At the MS1 level, tetragonal Tl₂SrSnTe₄ [I-42m] shows a volume of 35.3 Å3/atom. According to optB86b-vdW, NaIn3Sb2Te2 [P-4m2] has a volume of 37.1 Å3/atom. At the PET-OMat-S+D3(BJ) (machine-learned potential) level, triclinic Si₃GeTe₄I₄ [P1] shows a volume of 34.8 Å3/atom. At the mBEEF level, cubic SmRh₃C [Pm-3m] (remark: doubtful: the cell isn't fully relaxed) shows a volume of 14.5 Å3/atom. At the HSE06 level, Ta2Al3In [Fmmm] shows a volume of 22.1 Å3/atom. At the rVV10 level, orthorhombic Ag₂HgSnS₂Se₂ [Fmm2] (ε_biax = -2.4% in the (001) plane) shows a volume of 27.2 Å3/atom. At the r2SCAN+D3(BJ)-ATM level, tetragonal AuInAg₂ [P4mm] shows a volume of 18.6 Å3/atom. According to LAK, trigonal YScAlN₃ [P3m1] has a volume of 11.6 Å3/atom. At the HSE06 level, tetragonal TaNb₃ [P4/nmm] shows a volume of 17.9 Å3/atom. At the LAK level, cubic Sc₆Sn₂C [Fm-3m] shows a volume of 21.3 Å3/atom. At the HSE06 level, orthorhombic Be₂Hg₂STe₃ [Pmm2] shows a volume of 26.0 Å3/atom. At the LDA level, hexagonal Sc₃Si₅ [P-62m] shows a volume of 15.9 Å3/atom. At the vdW-DF3-opt2 level, orthorhombic CdZn₂Se₃ [Imm2] shows a volume of 24.7 Å3/atom. According to PET-OMAD-S (machine-learned potential), tetragonal InAl₄N₅ [I-4] has a volume of 11.3 Å3/atom. According to PET-OMAD-S (machine-learned potential), tetragonal Ga₂AlAs₃ [I-4m2] (ε_biax = +1% in the (001) plane) has a volume of 23.0 Å3/atom. According to PET-OMat-S (machine-learned potential), orthorhombic AlB₂PAs₂ [Imm2] (ε_[010] = +1%, uniaxial) has a volume of 16.2 Å3/atom. At the r2SCAN level, cubic K₂ZrWO₆ [Fm-3m] shows a volume of 13.2 Å3/atom. At the PBEsol level, cubic Ti₆PdPt [Pm-3] (ε_biax = +0.75% in the (110) plane) shows a volume of 15.6 Å3/atom. At the vdW-DF3-opt1 level, rocksalt zirconium mononitride (ε_[111] = +3%, uniaxial) shows a volume of 12.1 Å3/atom. Measurements on unstrained ZrN (Fm-3m) find a volume of 11.99 Å³/atom (diffraction). At the PBEsol level, tetragonal AlRu [P4/mmm] shows a volume of 13.2 Å3/atom. Experimentally, AlRu (Pm-3m) has a volume of 13.39 Å³/atom (diffraction). At the HISS level, monoclinic Na₃TaSeS₃ [Cm] shows a volume of 29.2 Å3/atom. According to PET-OMAD-S (machine-learned potential), tetragonal SnGeS₄ [I-4] (ε_biax = +3% in the (100) plane) has a volume of 26.6 Å3/atom. At the r2SCAN level, tetragonal HfVO₄ [I4₁md] shows a volume of 11.2 Å3/atom. At the GFN1-xTB (tight binding) level, hcp Cu [P63/mmc] shows a volume of 14.0 Å3/atom. Experiment gives Cu (Fm-3m) a volume of 11.81 Å³/atom (diffraction).